Compound; Symmetry; System; Theory; Remark; Result; experiment
ordered In0.25Al0.75As0.75Sb0.25; Amm2, No. 38; -; r²SCAN; -; harmonic average of the effective mass of holes over crystal directions 0.211 m₀; -
Bi1 Mg1 N4 Sb1 Zn1; Pc, No. 7; +2% isotropic strain within the (001) plane; r²SCAN; -; atomic volume 15.0 Å³/atom; -
Ru1 Zn1; Pm-3m, No. 221; -; r²SCAN; doubtful; net spin moment 0.58 Bohr magnetons per atom; -
Pt1 Si1 Ta1; Pnma, No. 62; +1.5% biaxial (001) strain at constant perpendicular cell length; PBEsol; -; "density of states N(E) averaged over approximately EF ± 0.4 eV 0.525 states/eV per atom; E_strain 10.89 meV per atom; average in-plane stress (σxx + σyy)/2 (tensile > 0) 7.464 GPa"; -
ordered Si0.5Ge0.5; P-6m2, No. 187; -1.5% isotropic strain within the (10-10) plane; Tersoff (force field); without LO-TO splitting; maximum zone-center phonon frequency (no LO-TO splitting) 523 cm-1; Si0.5Ge0.5 (diamond-type random alloy, Fd-3m): highest zone-centre phonon = 490 cm⁻¹ (film, 300 K, Raman scattering)
AgCdGaTe2Se; Cc; -3% biaxial strain in the (100) plane; r²SCAN; -; atomic volume 29.1 Å³/atom; -
C9H8BrNS; P-1, No. 2; pressurized to 0.5 GPa; r²SCAN+D3(BJ); doubtful: the cells may differ in a second way, such as a distortion that only some of them made, so their differences needn't come from the stated change; me* 2.00 m₀; -
L12 TiPd3; Pm-3m; +2.4% biaxial strain in the (111) plane; PBEsol; -; lowest optical phonon frequency at Γ (imaginary shown as negative) 118.1 cm-1; -
cubic perovskite cesium lead trichloride; -; +1% isotropic strain within the (001) plane; AM05; -; atomic volume 37.0 Å³/atom; unstrained CsPbCl3 (Pm-3m): volume = 35.22 Å³/atom (diffraction)
Hf1 Se4 W1; P2/m, No. 10; +2.25% isotropic strain within the (001) plane; r²SCAN+rVV10; -; "lattice parameter a 6.265 Å; unit-cell parameter b 3.608 Å; c-axis lattice parameter 6.148 Å; crystallographic density Dx 8.103 g/cc; mean nearest-neighbour distance 2.592 Å; shortest Hf–X distance (X in the first shell) 2.653 Å"; -
Ca6 Cd2 N1; Fm-3m, No. 225; -0.5% isotropic strain within the (111) plane; BEEF-vdW; -; atomic volume 29.4 Å³/atom; -
Bi3RuFe2O9; P-3m1; -; PBEsol; -; "density of states N(E) averaged over approximately EF ± 0.4 eV 0.592 states/eV per atom; spin polarisation near the Fermi level -46.09 %; maximum local spin moment 2.577 μ_B"; -
B1 Bi1 O1 V1; P4/nmm, No. 129; -; MS2; -; "density of states N(E) averaged over approximately EF ± 0.2 eV 0.303 states/eV per atom; spin polarisation near the Fermi level 3.52 %; maximum local spin moment 1.795 μ_B"; -
Ni1 O6 Sr2 U1; Fm-3m, No. 225; -; LDA+U; -; atomic volume 13.2 Å³/atom; -
C12H4F4Cl2Se2; P-1, No. 2; -1% axial strain in the [010] direction; rVV10; doubtful; harmonic average of the effective mass of holes over crystal directions 1.090 m₀; -
Cr1 Ir6 V1; P4/mmm, No. 123; -; PBEsol; without LO-TO splitting; maximum zone-center phonon frequency (no LO-TO splitting) 253 cm-1; -
Cr2 Se2 Te2 Ti1; Cm, No. 8; -1.5% axial strain in the [100] direction; r²SCAN; -; "density of states N(E) averaged over approximately EF ± 0.2 eV 0.322 states/eV per atom; spin polarisation near the Fermi level 47.17 %; maximum local spin moment 3.221 μ_B"; -
Ca1 P1 Pd2 Si1; I4mm, No. 107; -; PBEsol; -; density of states N(E) averaged over approximately EF ± 0.2 eV 0.449 states/eV per atom; -
Pd2 Sb1 Zr1; P6_3/mmc, No. 194; -; PET-OMat-S (machine-learned potential); -; "Hill shear modulus 31.92 GPa; isotropic Young's modulus in the Voigt–Reuss–Hill (VRH) scheme 88.82 GPa; elastic stiffness c11 181.9 GPa; elastic stiffness c12 145.8 GPa; elastic stiffness c13 97.02 GPa; elastic stiffness c33 186.2 GPa"; -
TaW2BC; Pmc21; -; MACE-MPA-0 (machine-learned potential); -; lowest optical phonon frequency at Γ (imaginary shown as negative) 46.23 cm-1; -
PdCu4; P42/m; +1.2% biaxial strain in the (001) plane; PBEsol; -; computed band gap 0.00 eV; -
C4H12F4O2S2Pb2; P-1, No. 2; pressurized to 4.5 GPa; PBEsol0; -; computed band gap 5.74 eV; -
Ti; R-3m; +1.6% uniaxial strain along [1-100], other dimensions held; AM05; -; "density of states N(E) averaged over approximately EF ± 0.2 eV 1.303 states/eV per atom; average vF 2.659 10⁵ m/s"; -
Ba3 O6 Ru1; C2/m, No. 12; -; LDA; doubtful: the smearing may have much effect on the result; net spin moment 0.17 Bohr magnetons per atom; -
Mg3 Nb2 O8; C2/m, No. 12; -3% axial strain in the [100] direction; HSE06+BSE; -; "Eb^exc of the direct-exciton ground state 1.706 eV; lowest dipole-allowed exciton energy 4.709 eV; optical absorption threshold at 10 per micron 5.193 eV; reflectance at 589 nm 10.69 %; real refractive index (589 nm) 1.971"; -
La2 Ni1 O6 V1; R-3, No. 148; -0.5% isotropic strain within the (0001) plane; PET-OMat-S (machine-learned potential); not the ground state; atomic volume 12.1 Å³/atom; -
Mo13 Nb3; Amm2, No. 38; -1.6% isotropic strain within the (001) plane; r²SCAN; -; "longest Nb–neighbour distance in the first coordination sphere 2.778 Å; out-of-plane strain ε⊥ for the (001) orientation 1.607 %"; -
Ni5CuIn9; P31m; -; AM05; -; computed band gap 0.00 eV; -
Ge1 Mo3 Nb3 Sn1; R3, No. 146; -; HSE06; -; atomic volume 16.5 Å³/atom; -
Ag3 H1 Se1; Pm-3m, No. 221; -; LDA; -; "longitudinal sound velocity vl (polycrystalline) 4.067 km/s; transverse wave speed cT in a polycrystalline solid 1.633 km/s; elastic-constant Debye temperature TD 225.3 K"; -
Sc2 Se1; P6_3mc, No. 186; lattice parameters set to Sc2S values; SCAN; -; density of states N(E) averaged over approximately EF ± 0.2 eV 0.908 states/eV per atom; -
ordered Hg0.4Zn0.6Se; R3m, No. 160; -; SCAN+rVV10; doubtful: it includes the strain energy of another functional's geometry; E_form -0.49 eV per atom; -